D022-Ga3Ti [I4/mmm] by PBE -> unit-cell parameter a 3.809 Å, c 8.825 Å, mass density 6.669 g cm⁻³, nearest-neighbor distance averaged over all atoms 2.693 Å; vs experimental value: a = 3.789, c = 8.734 Å (D022)
Cu2Ru [Fm-3m] by PBE -> unit-cell parameter a 5.747 Å, mass density 7.985 g cm⁻³, nearest-neighbor distance averaged over all atoms 2.488 Å
hcp Li [P63/mmc] by PBEsol -> unit-cell parameter a 3.060 Å, c 4.989 Å, mass density 0.570 g cm⁻³, nearest-neighbor distance averaged over all atoms 3.057 Å, minimum first-shell coordination distance d_min of Li 3.057 Å, maximum first-shell bond length around lithium 3.060 Å; vs experimental value: a = 3.111 Å (alpha, hcp (Mg type), below 72 K), density 0.544 g/cm³ (hcp, 78 K, X-ray diffraction)
Co5Rh2Ru2Ta3 [Pmm2], under biaxial strain of +1.5% in the (001) plane by PBE -> unit-cell parameter a 3.820 Å, lattice constant b 3.827 Å, c 11.07 Å, mass density 12.78 g cm⁻³, nearest-neighbor distance averaged over all atoms 2.644 Å, minimum first-shell coordination distance d_min of Rh 2.645 Å
B2NP [P-6m2], at 1 GPa by r2SCAN+D3(BJ) -> unit-cell parameter a 2.900 Å, c 6.997 Å, mass density 2.170 g cm⁻³, nearest-neighbor distance averaged over all atoms 1.674 Å, minimum first-shell coordination distance d_min of B 1.674 Å, maximum first-shell bond length around boron 1.674 Å
AlCuCl2Br2 [Cm] by PBE+D3(BJ) -> unit-cell parameter a 12.05 Å, lattice constant b 3.576 Å, c 6.552 Å, mass density 3.825 g cm⁻³, nearest-neighbor distance averaged over all atoms 2.395 Å, lattice angle β of the conventional cell 98.89 degrees
NaCl-type CdTe by r²SCAN -> unit-cell parameter a 6.085 Å, mass density 7.077 g cm⁻³, nearest-neighbor distance averaged over all atoms 3.042 Å, minimum first-shell coordination distance d_min of Cd 3.042 Å, maximum first-shell bond length around cadmium 3.042 Å; vs experimental value: CdTe (F-43m): density 5.86 g/cm³ (300 K)
AgP2 [P21/c], -1% biaxial strain in the (001) plane by PBEsol -> unit-cell parameter a 6.078 Å, lattice constant b 4.970 Å, c 7.812 Å, mass density 5.189 g cm⁻³, nearest-neighbor distance averaged over all atoms 2.277 Å, minimum first-shell coordination distance d_min of Ag 2.450 Å; vs experimental value: AgP2 (P21/c): a = 6.217, b = 5.059, c = 7.806 Å (on the paper's own axes); unstrained AgP2 (P21/c): density 5.01 g/cm³
TiPbO2S [P4/mmm], at 2.5 gigapascals by PBEsol -> unit-cell parameter a 3.909 Å, c 4.846 Å, mass density 7.155 g cm⁻³, nearest-neighbor distance averaged over all atoms 2.210 Å, minimum first-shell coordination distance d_min of S 2.423 Å, maximum first-shell bond length around sulfur 2.423 Å
ordered Mg0.25Zn0.75O [Pmm2], uniaxial [100] strain of -0.8% by PBE -> unit-cell parameter a 3.247 Å, lattice constant b 6.521 Å, c 4.631 Å, mass density 4.817 g cm⁻³, nearest-neighbor distance averaged over all atoms 1.992 Å, minimum first-shell coordination distance d_min of Zn 1.996 Å
Ti3Nb2Cr3N8 [Pm] by PBEsol -> unit-cell parameter a 5.217 Å, lattice constant b 2.989 Å, c 9.685 Å, mass density 6.682 g cm⁻³, nearest-neighbor distance averaged over all atoms 2.067 Å, lattice angle β of the conventional cell 100.5 degrees
ordered Si0.5Ge0.5 [Cm], under biaxial strain of +3.6% in the (001) plane by PBEsol -> unit-cell parameter a 13.50 Å, lattice constant b 4.074 Å, c 6.683 Å, mass density 3.717 g cm⁻³, nearest-neighbor distance averaged over all atoms 2.421 Å, minimum first-shell coordination distance d_min of Ge 2.413 Å
Ca3PSb [Pmm2], under biaxial strain of -2.25% in the (010) plane by PBEsol -> unit-cell parameter a 4.464 Å, lattice constant b 5.322 Å, c 6.863 Å, mass density 2.780 g cm⁻³, nearest-neighbor distance averaged over all atoms 2.877 Å, minimum first-shell coordination distance d_min of P 2.823 Å
NiFeMn2 [P4/mmm], uniaxial [110] strain of -0.75% by PBE -> unit-cell parameter a 2.864 Å, c 11.49 Å, mass density 7.910 g cm⁻³, nearest-neighbor distance averaged over all atoms 2.466 Å, minimum first-shell coordination distance d_min of Ni 2.503 Å, maximum first-shell bond length around nickel 2.517 Å
AlGa2In3N6 [Cm] by PBE -> unit-cell parameter a 12.44 Å, lattice constant b 3.370 Å, c 8.080 Å, mass density 6.041 g cm⁻³, nearest-neighbor distance averaged over all atoms 2.016 Å, lattice angle β of the conventional cell 105.0 degrees
AlGaInN3 [P3m1], uniaxial [0001] strain of +1.2% by PBEsol -> unit-cell parameter a 3.258 Å, c 16.26 Å, mass density 5.632 g cm⁻³, nearest-neighbor distance averaged over all atoms 1.971 Å, minimum first-shell coordination distance d_min of N 1.879 Å, maximum first-shell bond length around nitrogen 2.188 Å